{"formula": "Rh2P", "sg": "Pnma, No. 62", "xc": "PET-OMat-S (machine-learned potential)", "ΔE_f [eV/atom]": -0.63}
{"formula": "PtNi3GeSi", "sg": "P3m1", "xc": "vdW-DF2", "remark": "doubtful: it includes the strain energy of another functional's geometry", "ΔE_f [eV/atom]": -0.05}
{"formula": "TiSiO4", "sg": "I41md, No. 109", "xc": "MACE-MPA-0 (machine-learned potential)", "compression modulus [GPa]": 244}
{"formula": "Fe2PtPd", "sg": "P4/mmm, No. 123", "xc": "MACE-MPA-0 (machine-learned potential)", "lowest zone-centre optic mode frequency (negative when imaginary) [1/cm]": 103.5}
{"formula": "ordered Hg0.25Cd0.75S", "sg": "P3m1, No. 156", "xc": "DFT-PBE", "hole effective mass m_h* harmonically averaged over directions [m_e]": 0.219}
{"formula": "Al4P3As", "sg": "I-42m", "xc": "DFT (LDA)", "aggregate shear-wave velocity V_S [km/s]": 4.139, "Θ_D (elastic) [K]": 500.2}
{"formula": "Cs2PbZnBr6", "sg": "Pmm2, No. 25", "xc": "DFT (LDA)", "distance from Cs to its farthest first-shell neighbor [angstrom]": 4.152}
{"formula": "WNb2SnS8", "sg": "C2/m, No. 12", "xc": "DFT-PBEsol", "remark": "doubtful: it includes the strain energy of another functional's geometry", "ΔE_f [eV/atom]": -0.78}
{"formula": "β-SbO2", "case": "+1.6% uniaxial strain parallel to [001]", "xc": "GLLB-SC", "calculated minimum vertical band gap [eV]": 3.656, "experiment": "unstrained SbO2 (Pna21): band gap 3.26 eV (powder, UV-vis absorption at room temperature)"}
{"formula": "ordered TiTa0.5Nb0.5Al6", "sg": "Pmmm, No. 47", "xc": "DFT-PBEsol", "ΔE_f [eV/atom]": -0.39}
{"formula": "WTiC2", "sg": "R-3m, No. 166", "xc": "DFT (LDA)", "average DOS within approximately ±0.2 eV of the Fermi level [states/eV per atom]": 0.307, "mean Fermi velocity ⟨v_F⟩ [10⁵ m/s]": 6.123}
{"formula": "AlB2Sb2P", "sg": "P3m1, No. 156", "xc": "MACE-MPA-0 (machine-learned potential)", "remark": "without LO-TO splitting", "top zone-centre optical mode [1/cm]": 589}
{"formula": "InBNAs", "sg": "P3m1, No. 156", "xc": "DFT-PBEsol", "volume [Å3/atom]": 14.8}
{"formula": "ordered Sn0.5Ge0.5TiO4", "sg": "P3, No. 143", "case": "under 3 GPa", "xc": "MACE-MPA-0 (machine-learned potential)", "volume [Å3/atom]": 19.9}
{"formula": "Mg2SnSiAs4", "sg": "I-4", "case": "-2% biaxial strain in the (110) plane", "xc": "DFT-PBEsol", "calculated band gap E_g [eV]": 1.12}
{"formula": "wolframite-type ScTaO4", "sg": "P2/c", "xc": "GLLB-SC", "calculated minimum vertical band gap [eV]": 6.938}
{"formula": "Cs2SeBr6", "sg": "Fm-3m, No. 225", "xc": "DFT-r2SCAN", "volume [Å3/atom]": 35.8}
{"formula": "Sc2ZrAs2S2", "sg": "Pmmm, No. 47", "case": "(010)-plane biaxial strain: -3%", "xc": "DFT (LDA)", "average DOS within approximately ±0.2 eV of the Fermi level [states/eV per atom]": 0.370, "energy difference ΔE with respect to the unstrained lattice [meV per atom]": 34.21, "direction-averaged in-plane stress σ_ip (positive for tension) [GPa]": -9.869}
{"formula": "SnSi2O6", "sg": "C2, No. 5", "xc": "RPBE", "volume [Å3/atom]": 14.9}
{"formula": "ordered Sn0.25Si0.75", "sg": "R3m, No. 160", "case": "(0001)-plane biaxial strain: -1.5%", "xc": "PET-OMAD-S (machine-learned potential)", "volume [Å3/atom]": 22.8}
{"formula": "LiVF4", "sg": "I41md, No. 109", "case": "(100)-plane biaxial strain: +3.6%", "xc": "DFT-PBE", "remark": "doubtful", "average DOS within approximately ±0.4 eV of the Fermi level [states/eV per atom]": 0.496, "spin polarization around the Fermi energy [%]": 100}
{"formula": "ZrV3N4", "sg": "Cmmm, No. 65", "xc": "revPBE", "remark": "not the ground state; doubtful", "average DOS within approximately ±0.2 eV of the Fermi level [states/eV per atom]": 0.688, "spin polarization around the Fermi energy [%]": 36.54, "largest local magnetic moment (spin contribution) [μ_B]": 1.074}
{"formula": "RuFe3Pb4", "sg": "R3, No. 146", "case": "with the lattice vectors of RuFe3Sn4", "xc": "TPSS", "average DOS within approximately ±0.2 eV of the Fermi level [states/eV per atom]": 0.810, "spin polarization around the Fermi energy [%]": -53.94, "largest local magnetic moment (spin contribution) [μ_B]": 1.809}
{"formula": "ZnSiO3", "sg": "R32, No. 155", "case": "(0001)-plane biaxial strain: +1%", "xc": "HSE06@PBE", "calculated minimum vertical band gap [eV]": 5.577}
{"formula": "Fe2Co6NiSi3", "sg": "I4/mmm", "xc": "DFT-r2SCAN", "magnetic moment [μ_B/atom]": 1.21}
{"formula": "CdSnSe2", "sg": "P4mm, No. 99", "xc": "TPSS", "average DOS within approximately ±0.2 eV of the Fermi level [states/eV per atom]": 0.186, "mean Fermi velocity ⟨v_F⟩ [10⁵ m/s]": 4.394}
{"formula": "Na2PbClF6", "sg": "Fm-3m, No. 225", "xc": "TPSS", "remark": "doubtful: it includes the strain energy of another functional's geometry", "ΔE_f [eV/atom]": -1.69}
{"formula": "Ni3Pd", "sg": "Pmmn, No. 59", "case": "NSP calculation", "xc": "DFT-PBE", "average DOS within approximately ±0.2 eV of the Fermi level [states/eV per atom]": 3.166, "E − E(FM start) [meV per Ni atom]": 82.73}
{"formula": "Li2PtC2", "sg": "P-3m1, No. 164", "case": "+1% uniaxial deformation along [11-20], cell otherwise fixed", "xc": "LAK", "energy difference ΔE with respect to the unstrained lattice [meV per atom]": 0.169, "uniaxial stress (tension positive) [GPa]": 0.562}
{"formula": "TaSiC2", "sg": "P3m1", "xc": "DFT (LDA)", "remark": "doubtful: it includes the strain energy of another functional's geometry", "ΔE_f [eV/atom]": 0.04}
{"formula": "TaW2MoSe8", "sg": "Pmm2, No. 25", "xc": "GFN1-xTB (tight binding)", "remark": "without LO-TO splitting", "top zone-centre optical mode [1/cm]": 299}
{"formula": "B1 HfC", "case": "under 20 GPa", "xc": "PW91", "calculated band gap E_g [eV]": 0.00}